## In$_2$Ag$_2$GeSe$_6$ (Cc)
r2SCAN+rVV10 results
volume: 26 Å³ per atom
experimental value: volume = 25.76 Å³/atom (diffraction)